We ran DFT (LDA) on Mg2Cd3Zn3O8 (P3m1) (ε_biax = +2.4% in the (11-20) plane) (remark: doubtful: the gap is so narrow that the bands may be crossed or inverted) and found that its calculated bandgap is 0.1 eV. We ran DFT-r2SCAN on spinel CdIn2Se4 (Fd-3m) and found that its compression modulus is 61 GPa. When Ru3Rh (P-6m2) (ε_biax = -1.5% in the (0001) plane) is calculated with DFT-PBE, the near-Fermi-level density of states (DOS, window half-width ≈ 0.2 eV) is 0.887 states/eV per atom, the Fermi velocity averaged over the Fermi surface is 5.301 10⁵ m/s, the energy relative to the unstrained structure is 11.76 meV atom⁻¹ and the mean biaxial stress (tension positive) is -9.848 GPa. We ran DFT-PBE on NaVO2 (C2/m) and found that its ρ is 4.153 g cm⁻³, its average nearest-neighbor distance is 2.125 Å, its lattice parameter a is 5.248 Å, its b is 2.970 Å, its length of lattice vector c is 5.704 Å and its conventional unit cell angle β is 107.7 deg. As measured, it has a = 5.222, b = 2.975, c = 5.649 Å (powder, 20 K, diffraction, on the paper's own axes). When NiSi2 (Fm-3m) (ε_biax = +2.4% in the (001) plane) is calculated with DFT (LDA), the lowest optical phonon frequency at Γ (imaginary shown as negative) is 297.8 cm⁻¹. We ran rSCAN on half-Heusler HfPtGe and found that its harmonic mean of the directional hole effective masses is 0.309 mₑ, its isotropic shear modulus μ (Hill approximation) is 68.45 GPa, its Young's modulus E in the Hill approximation is 180.5 GPa, its single-crystal elastic constant C11 is 230.2 GPa and its single-crystal elastic constant C12 is 133.9 GPa. When GeSb2Te4 (I-4m2) is calculated with MACE-MPA-0 (machine-learned potential) (remark: doubtful: it includes the strain energy of another functional's geometry), the E_form is 0.0 eV/atom. Measurements on GeSb2Te4 (layered tetradymite-like, R-3m) find a formation enthalpy of -79.14 kJ/mol (298 K, silver-saturated, extrapolated from 455-505 K, EMF of galvanic cells). We ran r2SCAN+rVV10 on CoNiSn2 (Pnnm) and found that its near-Fermi-level density of states (DOS, window half-width ≈ 0.2 eV) is 0.535 states/eV per atom. When chalcopyrite ZnSnAs2 (I-42d) is calculated with HSEsol, the calculated lowest direct bandgap is 0.616 eV. In experiments on it, the band gap is 0.73 eV. When Sc2BiFeO6 (Cm) is calculated with DFT-PBE, the electron effective mass is 4.77 mₑ. We ran DFT-PBE on rock-salt ZrN (Fm-3m) and found that its near-Fermi-level density of states (DOS, window half-width ≈ 0.2 eV) is 0.326 states/eV per atom and its Fermi velocity averaged over the Fermi surface is 10.35 10⁵ m/s. We ran DFT-PBE on cubic CaTiO3 (Pm-3m) (+1% biaxial strain in the (001) plane) and found that its atomic volume is 12 A^3/atom. In the lab, unstrained CaTiO3 (Pnma) shows a volume of 11.17 Å³/atom (298 K, diffraction). When Pb2FeTaO6 (Pmm2) is calculated with PET-OMat-S (machine-learned potential) (remark: not the ground state), the atomic volume is 13 A^3/atom. We ran PET-OMAD-S (machine-learned potential) on Nb3W3Al2 (R32) and found that its lowest optical phonon frequency at Γ (imaginary shown as negative) is 89.85 cm⁻¹. We ran DFT-r2SCAN on WO3 (P1) (remark: doubtful) and found that its harmonic mean of the directional hole effective masses is 2.648 mₑ. We ran DFT-r2SCAN on Li2SnF6 (P-31m) (+0.5% uniaxial deformation along [11-20]) and found that its lowest optical phonon frequency at Γ (imaginary shown as negative) is 177.3 cm⁻¹, its orientationally averaged electronic relative permittivity ε_r,∞ is 2.169 and its n_avg (long-wavelength limit, mean over directions) is 1.473. When rutile ZnF2 (P42/mnm) is calculated with revPBE (remark: without LO-TO splitting), the highest optical phonon frequency at Γ is 477 cm⁻¹. When ZnF2 (P42/mnm) is measured, the highest zone-centre phonon is 522 cm⁻¹ (rutile, single crystal, B2g mode). We ran WC on Hf5CN4 (R-3m) (-3.6% biaxial strain in the (0001) plane) and found that its near-Fermi-level density of states (DOS, window half-width ≈ 0.2 eV) is 0.261 states/eV per atom. We ran DFT-PBE on Y2CoTiO6 (P4/mmm) (remark: doubtful) and found that its DOS spin polarization near E_F is 3.75 %. When Al4GeO8 (C2/m) is calculated with DFT-PBEsol, the average distance from the Al site to its first coordination shell is 1.863 Å. When H3AlO3 (P2_12_12_1) is calculated with MACE-MPA-0 (machine-learned potential), the atomic volume is 7 A^3/atom. Experiment gives H3AlO3 (P21/c) a volume of 7.39 Å³/atom (diffraction). We ran HSEsol on Ta2O5 (Pmm2) (-1.2% uniaxial strain along [010]) and found that its calculated lowest direct bandgap is 4.061 eV. In the lab, unstrained Ta2O5 (Amm2) shows a band gap of 4.0 eV (powder, diffuse reflectance). When AlSb (F-43m) (-3.6% biaxial strain in the (001) plane) is calculated with DFT (LDA), the calculated lowest direct bandgap is 1.642 eV. Measurements on unstrained AlSb (F-43m) find a smallest direct gap of 2.22 eV. We ran DFT (LDA) on W2SSe2Te (P3m1) (P3m1-ordered, unlike-pair fraction 9%) (remark: doubtful: it includes the strain energy of another functional's geometry) and found that its energy relative to the P3m1 ordering with 22% unlike pairs is -4.392 meV atom⁻¹.